First-principles data

- matlockite-type SrClF in P4/nmm: revPBE isotropic shear modulus 18.9 GPa, E (polycrystalline average) 49.0 GPa, Poisson's ratio (polycrystalline average) 0.295, c$_{11}$ 71.4 GPa, c$_{12}$ 21.4 GPa, c$_{13}$ 31.0 GPa [experimental value: C11 = 93.8 GPa (ultrasonic and Brillouin scattering), C12 = 29.6 GPa (ultrasonic and Brillouin scattering)]
- Sc$_{2}$Co in I4/mcm: PBE0 magnetic moment per atom 0.00 μB/atom
- rock salt europium monotelluride in Fm-3m: revPBE local spin moment on Eu 6.88 μB [experimental value: ordered moment = 6.94 μB (NaCl type, for Eu, extrapolated to 0 K)]
- orthorhombic CaZrO3 in Pnma: DFT (PBEsol) unit-cell edge length a 5.746 Å, lattice parameter b 7.973 Å, lattice parameter c 5.551 Å [experimental value: a = 5.761, b = 8.021, c = 5.594 Å (on the paper's own axes)]
- hexagonal lanthanum tribromide: vdW-DF3-opt2 formation energy -2.07 eV/atom [experimental value: formation enthalpy = -907.2 kJ/mol]
- ZrSiS (zirconium silicon sulfide) in P4/nmm: r2SCAN meta-GGA isotropic shear modulus 94.1 GPa, E (polycrystalline average) 228 GPa, Poisson's ratio (polycrystalline average) 0.214, c$_{11}$ 274 GPa, c$_{12}$ 71.7 GPa, c$_{13}$ 80.5 GPa
- spinel CdCr2O4 in Fd-3m: HSE06+D3 unit-cell edge length a 8.541 Å [experimental value: a = 8.567 Å (spinel)]
- CdI2-type hafnium(IV) telluride: B3LYP (remark: it relaxed far from the starting structure) unit-cell edge length a 4.102 Å, lattice parameter c 11.420 Å [experimental value: a = 3.949, c = 6.651 Å (octahedral coordination)]